With GFN1-xTB (tight binding), we obtain for alpha-Ga2O3 [R-3c] an atomic volume of 10 A^3/atom. Measurements on Ga2O3 (C2/m) find a volume of 10.44 Å³/atom (273 K, diffraction).
Calculations on Zr6N2O [P-31m] with LDA yield an atomic volume of 16 A^3/atom.
Calculations on YPb2 [Cmcm] (-1.5% biaxial strain in the (100) plane) with PET-MAD-S 1.6 (machine-learned potential) yield an atomic volume of 28 A^3/atom. As measured, unstrained YPb2 (Cmcm) has a volume of 27.77 Å³/atom (diffraction).
Calculations on dicopper tin trisulfide [Cc, No. 9] (pressure: 3 GPa) with HSE06 yield an atomic volume of 20 A^3/atom. In the lab, Cu2SnS3 (Cc) at ambient pressure shows a volume of 20.11 Å³/atom (diffraction).
With r2SCAN, we obtain for Pd2InGa [P4/mmm, No. 123] an atomic volume of 16 A^3/atom.
Calculations on lanthanum fluorosulfide [P-6m2, No. 187] with LDA yield an atomic volume of 19 A^3/atom. When LaSF (P4/nmm) is measured, the volume is 18.96 Å³/atom (diffraction).
With HSE06, we obtain for ScZrN2 [C2/m, No. 12] an atomic volume of 12 A^3/atom.
Calculations on Ga2Al3As2Sb3 [R3m, No. 160] (pressure: 1.5 GPa) with PBEsol yield an atomic volume of 26 A^3/atom.